{"compound": "monoclinic C2H6Hg", "space_group": "P21/c", "system": "[001]–[010] shear strain: +2.25%", "method": "HSE06+D3", "average distance from each atom to its closest neighbor [Å]": 1.204, "minimum first-shell distance around Hg [Å]": 2.105, "largest Hg–ligand distance in the first coordination shell [Å]": 2.107}
{"compound": "orthorhombic C2HgN2O2", "space_group": "Cmce", "system": "at 1.5 gigapascals", "method": "r2SCAN+D3(BJ)", "theoretical min. direct gap [eV]": 3.900, "experiment": "C2HgN2O2 (Cmce) at ambient pressure: optical gap 4.4 eV (optical measurement)"}
{"compound": "monoclinic AsGa3In2P4", "space_group": "Cm", "method": "GW (G₀W₀@r2SCAN)", "theoretical band gap [eV]": 1.74}
{"compound": "SnS2", "space_group": "Fd-3m", "system": "+3.6% shear strain between [001] and [110]", "method": "DFT (PBEsol)", "effective mass of electrons [mₑ]": 0.37}